First-principles data

| formula | space group | case | method | result | observed |
|---|---|---|---|---|---|
| HfSiO4 (hafnium(IV) silicate) | I41/amd | - | PBE0 | ε(0) 11 | static permittivity = 9.71 (powder, LCR meter at 1 MHz) |
| Cd4MnTe5 | I-4 | (210) surface | r²SCAN | surface energy per unit area 0.3 J/m^2 | - |
| SrBi2O6 | P-31m | (10-11) surface | r²SCAN | surface energy per unit area 0.8 J/m^2 | - |
| Al4CON2 | I-42m | - | r²SCAN | splitting between the lowest and next conduction bands at the conduction band minimum 0.60 eV; minimum splitting between the top two valence bands near the VBM 0.48 eV; effective hole mass mh* along the direction of smallest mass 0.67 m₀; maximum eigenvalue of the hole effective-mass tensor 1.46 m₀; energy separation between the VBM and the opposite-spin valence band edge 0.00 eV; energy separation between the highest and second-highest valence bands at the VBM k-point 0.67 eV | - |
| Mn3(SeO3)4 | P21/c | - | r2SCAN+U | density ρ 4.63 g/cm3; decomposition energy (negative if stable) 58 meV atom⁻¹ | - |
| CaNi3Cu2 | P6/mmm | - | revTPSS | formation enthalpy 0.0 eV/atom | - |
| PaPt2Al | P63/mmc | - | r²SCAN | magnetization M 0.0 Bohr magnetons per atom | - |
| Zr10RhSb5 | I422 | - | Ziman's formula (on r2SCAN's electron-phonon coupling, with PBEsol's spin-orbit correction) | temperature coefficient of the phonon-limited resistivity at 300 K (r2SCAN, with any spin-orbit correction) 0.353 % per K | - |
| Hf2ZrZnN | Cmcm | - | the Boltzmann equation for a metal (on r2SCAN's electron-phonon coupling, with PBEsol's spin-orbit correction) | electronic mean free path ℓ at T = 300 K from r²SCAN, with any spin–orbit coupling correction included 3.3 nm; phonon contribution to the electrical resistivity at 300 K 47.35 μΩ-cm; line resistivity at 8 nm linewidth and 300 K (square cross-section, r2SCAN with any spin-orbit coupling correction) 30.1 μΩ-cm; Drude relaxation time at 300 K (r2SCAN, with any spin-orbit correction) 7.5 fs; ratio of worst-direction to best-direction resistivity in r2SCAN, after any SOC correction 3.93; lowest principal value of ρe-ph at 300 K from r2SCAN with any correction for spin-orbit interaction 24.89 μΩ-cm | - |
| CdZn2Te3 | Cc | - | HSEsol | theoretical Eg 1.9 eV | - |
| AgAlTe2 | I-42d | - | Boltzmann equation in r2SCAN+rVV10 | relative coherence contribution to the lattice thermal conductivity at 300 K (BTE, r2SCAN) 5.58 %; κph anisotropy ratio (max/min, 300 K, r2SCAN-BTE) 1.11; smallest eigenvalue of the κL tensor at 300 K (r2SCAN-BTE) 1.43 W/(m K); mean relative phonon linewidth at 300 K (BTE, r2SCAN) 2.72 %; direction-averaged lattice thermal conductivity κL at 300 K from dispersion-corrected r2SCAN 1.53 W/(m K) | - |
| X2-scandium monosilicate | - | - | PBE0 | theoretical Eg 7.2 eV | - |
| Cu2CdSiSe3S | Cm | - | r²SCAN | ε(0) 11 | - |
| BiSe2 (bismuth diselenide) | C2/m | - | r2SCAN+rVV10 | formation enthalpy -0.3 eV/atom | - |
| Ta3N5 | Cmcm | - | Meep, on r2SCAN with the gap of HSE06 | wire-grid polarizer extinction ratio at 365 nm 14.0 dB; wire-grid transmission for the passed polarisation at 365 nm 76 % | - |
| ZnIn2SnO6 | Ibca | - | r2SCANh | mean atomic volume 12 Å^3/atom | - |
| NiCu3 | Pm-3m | - | r²SCAN | magnetization M 0.0 Bohr magnetons per atom | - |
| Dy3GaTe2 | Immm | - | r²SCAN | phonon MFP at 50% of cumulative κL at 300 K from the Boltzmann transport equation with r2SCAN 35.1 nm; r2SCAN four-phonon scattering fraction for heat-carrying modes at 300 K 10.8 % | - |
| SiTe2 (silicon ditelluride) | P-3m1 | - | G0W0 from r2SCAN | G0W0 electron lifetime at 2 eV 3.7 fs; single-shot GW inelastic MFP of excited electrons at 2 eV 2.0 nm; single-shot GW inelastic MFP of excited electrons at 5 eV 1.7 nm; hot-hole lifetime at 2 eV (G0W0) 2.9 fs; inelastic mean free path (IMFP) of 2 eV holes from G₀W₀ 2.18 nm | - |
| SnWO4 (tin(II) tungstate) | Pnna | - | r2SCAN+rVV10 | modulus of rigidity 40 GPa; Young's modulus E 105 GPa | - |
| Cd2ZnSe2S | Imm2 | temperature: 300 | r²SCAN | phonon thermal conductivity along the c axis at 300 K from r2SCAN Boltzmann transport calculations 6.65 W/(m K) | - |
| TiCo7 | Fm-3m | - | r²SCAN | formation enthalpy -0.1 eV/atom | - |
| NbPSe | Immm | - | r²SCAN | mean atomic volume 18 Å^3/atom | volume = 17.15 Å³/atom (diffraction) |
| Sr3(AsO4)2 | R-3m | - | HSE06 | theoretical Eg 6.2 eV | - |
| Sr4BiNTe | P4/nmm | temperature: 600, bands: hse06, carriers: holes, doping: 19 | perturbation theory (r2SCAN) | high-frequency dielectric constant used as input to AMSET 7.0 | - |
| Bi2FeGaO6 | R3 | - | r2SCAN+U, for one domain at 0 K | absolute c-axis piezoelectric strain coefficient d33 17.8 pC/N | - |
| CH2ON4 | P41212 | - | r2SCAN+rVV10 | magnetization M 0.0 Bohr magnetons per atom | - |
| Mn3PdS6 | R-3 | - | r²SCAN | formation enthalpy -0.7 eV/atom | - |
| beta-gallia | C2/m | - | r2SCAN0 | ε(0) 10 | static permittivity = 10 (β, monoclinic) |
| ScFeC2 | P4/nmm | - | r²SCAN | mean atomic volume 10 Å^3/atom | - |
| LuGaO3 | P63cm | temperature: 300, mass of: Lu, mass: 70.0 | Boltzmann equation in r2SCAN, with Lu's mass set to 70 | coherence fraction κC/(κP + κC) at 300 K from r2SCAN BTE calculations with one element's mass modified 5.05 %; four-phonon scattering fraction for heat-carrying modes at 300 K from the Boltzmann transport equation with r2SCAN and an altered atomic mass for one element 2.7 %; Λ50 at 300 K (phonon BTE, r2SCAN, mass of one element changed) 119.8 nm; r2SCAN phonon thermal conductivity in the a direction at 300 K from Boltzmann transport theory with one element's mass artificially altered 14.21 W/(m K); b-axis lattice thermal conductivity at 300 K (BTE, r2SCAN) with the atomic mass of one element changed 14.21 W/(m K); phonon thermal conductivity in the c direction at 300 K from the BTE with r2SCAN force constants and one element assigned a different mass 19.18 W/(m K) | - |
| Tm5Ti3N8 | R-3m | - | r²SCAN | formation enthalpy -2.0 eV/atom | - |